Calculated properties

| Crystal | Space group | System | lab value | Method | Remark | Result |
|---|---|---|---|---|---|---|
| L1₁-ordered PtCu | - | biaxially strained by +1% in the (0001) plane | - | PET-OMAD-S (machine-learned potential) | - | average volume per atom 13.5 Å3/atom |
| SnSi7C4Ge4 | P3m1, No. 156 | - | - | rev-vdW-DF2 | - | unit-cell edge length a 3.060 angstrom; lattice constant c 30.77 angstrom; density ρ 4.353 g/cm3; avg. NN distance rNN 2.183 angstrom |
| HgP4 | P41212, No. 92 | same cell size and shape as ZnP4 | - | DFT (r2SCAN) | - | theoretical lowest direct bandgap 0.857 eV |
| tetragonal PbTiO3 | - | uniaxial ε_[110] = +3%, ε⊥ = 0 | - | GLLB-SC | - | theoretical lowest direct bandgap 4.302 eV |
| Ti3Hf2C2N3 | R3m, No. 160 | - | - | PET-OMat-S (machine-learned potential) | - | formation enthalpy -1.43 eV atom⁻¹ |
| W3Mo5N8 | C2/m | - | - | PET-OMAD-S (machine-learned potential) | - | GH 206.3 GPa; VRH Young's modulus 518.7 GPa; Hill-averaged Poisson ratio 0.257; longitudinal wave velocity of the polycrystalline aggregate 7.237 km s⁻¹; vt (polycrystal) 4.139 km s⁻¹; Debye temperature (elastic) 638.7 K |
| CoRh2O4 | Fd-3m | +2% biaxial strain in the (001) plane, other dimensions held | - | DFT (r2SCAN) | doubtful | directionally averaged hole effective mass (harmonic mean) 1.464 m0; strain energy 10.67 meV/atom |
| TiCo2Al | P4/mmm | -4.5% uniaxial strain along [001], other dimensions held | - | EAM (force field) | doubtful: it relaxed to a cell whose proportions differ from the given one's by over 8% | strain energy 17.77 meV/atom; uniaxial stress σ (positive in tension) -9.676 GPa |
| SnS | - | 2D sheet | - | PBE+SOC | - | IP 4.61 eV |
| H2Sb2TiO6 | P-3m1, No. 164 | - | - | PBE+D3(BJ) | - | average volume per atom 14.5 Å3/atom |
| SrNb2O6 | P4/mmm, No. 123 | biaxially strained by +1.5% in the (001) plane | unstrained SrNb2O6 (P21/c): band gap 4.18 eV (powder, UV-vis diffuse reflectance absorption edge) | HSE06@PBE | - | theoretical lowest direct bandgap 4.031 eV |
| ordered GaP0.2Sb0.8 | P4/mmm, No. 123 | - | - | DFT (r2SCAN) | doubtful | DOS near EF (about ±0.2 eV) 0.451 states/eV per atom |